First-principles data

Task: estimate the rigid-ion Morse (force field) result for Zn4SnSiO8 (F-43m).
Answer: mean atomic volume 10.5 A^3/atom

Q: What does DFT-PBEsol give for ordered Ta0.5Nb0.5P (P-6m2, hexagonal)?
A: The ΔEf is -0.65 eV/atom.

Task: estimate the vdW-DF-C09 result for Al5As6B (Pmm2, orthorhombic).
Answer: direction-averaged hole mass mh (harmonic mean) 0.221 mₑ

Q: What does DFT-PBEsol give for In2GaN3 (Imm2) (remark: doubtful)?
A: The ΔEf is -0.16 eV/atom.

Task: estimate the PET-OMat-S (machine-learned potential) result for Ru3NiSi4 (Pm) (-2.4% biaxial strain in the (100) plane).
Answer: mean atomic volume 13.0 A^3/atom

When SiC (F-43m) is measured, the band gap is 2.4 eV (cubic 3C zincblende).
Q: What does B3LYP give for 3C-silicon carbide?
A: The calculated band gap Eg is 3.06 eV.

Q: What does DFT-PBE give for HfPtSi (F-43m, cubic) (biaxial ε∥ = +2%, (110) plane)?
A: The lowest ω_opt(Γ) (< 0 if imaginary) is 165.2 cm⁻¹, the average high-frequency dielectric constant is 16.04 and the orientationally averaged refractive index in the long-wavelength limit is 4.005.

Task: estimate the DFT-PBE result for TaTe8V (P422, tetragonal) (biaxial ε∥ = +2.4%, (110) plane).
Answer: average DOS within approximately ±0.2 eV of the Fermi level 0.284 states/eV per atom, DOS spin polarization near EF -0.98 %, maximum local spin moment 0.904 Bohr magnetons, strain energy 7.220 meV per atom and direction-averaged in-plane stress σip (positive for tension) 1.536 GPa

Measurements on WO3 (monoclinic, P21/c) find a formation enthalpy of -842.7 kJ/mol, or -2.184 eV/atom (298 K).
Task: estimate the DFT (LDA) result for WO3 (tungsten trioxide) (P2_1/c, monoclinic).
Answer: ΔEf -2.49 eV/atom

Q: What does DFT-PBE give for InGaZnO4 (IGZO) (R3m, rhombohedral) (biaxial ε∥ = +2%, (0001) plane)?
A: The strain energy is 6.703 meV per atom and the direction-averaged in-plane stress σip (positive for tension) is 4.407 GPa.

Task: estimate the DFT-r2SCAN result for AlInNSb (Pmm2).
Answer: average DOS within approximately ±0.2 eV of the Fermi level 0.264 states/eV per atom and mean Fermi speed 8.172 10⁵ m/s

Task: estimate the DFT-PBE result for a 2D sheet of TiS2 (titanium disulfide) (in the SnS2 lattice).
Answer: ionisation energy 6.43 eV

Task: estimate the PBE+D3(BJ) result for ordered GaSe0.75S0.25 (P3m1, trigonal).
Answer: ΔEf -0.60 eV/atom

Task: estimate the DFT-PBE result for InNaY2Zn8 (Pmm2, orthorhombic).
Answer: mean atomic volume 19.4 A^3/atom

Experiment gives unstrained BaZrO3 (cubic perovskite, Pm-3m) a highest zone-centre phonon of 516 cm⁻¹ (single crystal, infrared reflectivity with Kramers-Kronig analysis).
Task: estimate the DFT (LDA) result for cubic BaZrO3 (Pm-3m) (+1.5% biaxial strain in the (001) plane, other dimensions held) (remark: without LO-TO splitting).
Answer: highest Γ-point phonon frequency 510 cm⁻¹

Task: estimate the DFT-PBEsol result for BaK2S2 (P-3m1, trigonal) (in the BaAg2S2 lattice).
Answer: average distance from each atom to its closest neighbor 2.805 Å and ⟨d⟩ from the K site to its 4 NNs 2.792 Å

Task: estimate the DFT-PBEsol result for Bi3Sb (Pm, monoclinic) (ε_[001] = +0.75%, uniaxial).
Answer: mean atomic volume 33.7 A^3/atom

Experiment gives Fe0.5Pd0.5 (alloy, Fm-3m) a saturation moment per atom of 1.586 μB.
Task: estimate the AM05 result for PdFe (Pm-3m) (remark: not the ground state).
Answer: magnetization M 1.70 Bohr magnetons per atom

Q: What does MACE-MPA-0 (machine-learned potential) give for Mg3FeF8 (Cmmm) (+1.8% shear strain between [010] and [100])?
A: The strain energy is 0.279 meV per atom and the shear component of the stress tensor is 0.420 GPa.

Task: estimate the DFT-PBEsol result for As2Co2La (I4/mmm, tetragonal) (biaxial ε∥ = -1.5%, (001) plane).
Answer: density of states at the Fermi level 0.587 states/eV per atom, DOS spin polarization near EF 11.67 %, maximum local spin moment 0.704 Bohr magnetons, strain energy 2.566 meV per atom and direction-averaged in-plane stress σip (positive for tension) -1.314 GPa

Q: What does RPBE give for HfZrGa6 (I4mm) (remark: doubtful: it includes the strain energy of another functional's geometry)?
A: The ΔEf is -0.36 eV/atom.

Task: estimate the MACE-MPA-0 (machine-learned potential) result for ordered Hg0.5Zn0.5S (P-6m2, hexagonal) (remark: without LO-TO splitting).
Answer: highest Γ-point phonon frequency 258 cm⁻¹

Q: What does DFT-PBE give for CGe2Si2Sn (Cm, monoclinic) (sheared by +3.38% between the [001] and [010] axes)?
A: The average DOS within approximately ±0.2 eV of the Fermi level is 0.174 states/eV per atom, the strain energy is 4.517 meV per atom and the shear component of the stress tensor is 2.182 GPa.

Q: What does DFT-PBEsol give for BaSe3 (P-421m) (+0.75% biaxial strain in the (001) plane) (remark: without LO-TO splitting)?
A: The highest Γ-point phonon frequency is 241 cm⁻¹.

Q: What does HSE06@PBE give for CdCs2O6Se2 (R-3m, rhombohedral)?
A: The calculated band gap Eg is 5.33 eV.

Task: estimate the rev-vdW-DF2 result for SiAsI (P3m1).
Answer: lattice parameter along the a axis 3.752 Å, c 6.269 Å, ρ 4.995 g/cm^3 and average distance from each atom to its closest neighbor 2.632 Å

Q: What does DFT-PBE give for MoAg (Cmmm)?
A: The average DOS within approximately ±0.2 eV of the Fermi level is 0.702 states/eV per atom and the mean Fermi speed is 5.598 10⁵ m/s.

Q: What does MS2 give for Ag3KLi4S4 (P-43m, cubic)?
A: The direction-averaged hole mass mh (harmonic mean) is 0.544 mₑ.

Task: estimate the DFT-PBE result for Co3FeMnNi3 (P-4m2, tetragonal).
Answer: magnetization M 1.48 Bohr magnetons per atom

Task: estimate the DFT-PBE result for MnO4V (Pmn2_1, orthorhombic) (sheared by +6.75% between the [100] and [001] axes).
Answer: average distance from each atom to its closest neighbor 1.878 Å, minimum distance from V to its nearest neighbors 1.866 Å and longest V–neighbour distance in the first coordination sphere 2.001 Å

Task: estimate the DFT-PBEsol result for BaHg2Se7Si2 (Pc, monoclinic).
Answer: effective mass of electrons 0.26 mₑ

Q: What does revPBE give for corundum-type Ti2O3 (R-3c) (+1% uniaxial strain along [11-20]) (remark: doubtful)?
A: The average DOS within approximately ±0.2 eV of the Fermi level is 0.402 states/eV per atom.